Simulation summary

Q: What does GGA-PBEsol give for Al substituting for Zn (site 2 of 2) in MgCd3Zn2S6 (space group P3m1) (1 in 6) (remark: doubtful)?
A: The total spin moment per cell is 0.000 Bohr magnetons and the maximum local spin moment is 0.000 Bohr magnetons.

Q: What does PET-OMat-S+D3(BJ) (machine-learned potential) give for a sheet of InSb3Se2Te4 (space group Pm) (2 layers)?
A: The energy of cleavage is 0.44 J/m2.

Task: estimate the rev-vdW-DF2 result for a sheet of α-SnSe (space group Pnma) (1 layer).
Answer: ionization potential (IP) 4.48 eV
As measured, SnSe (orthorhombic (GeS-type, Pnma)) has an ionisation energy of 4.92 eV ((100) face, XPS secondary cut-off).

Q: What does r2SCAN+D3(BJ) give for SnPtS2Se2 (space group P2/m)?
A: The V/N is 22.5 Å3/atom.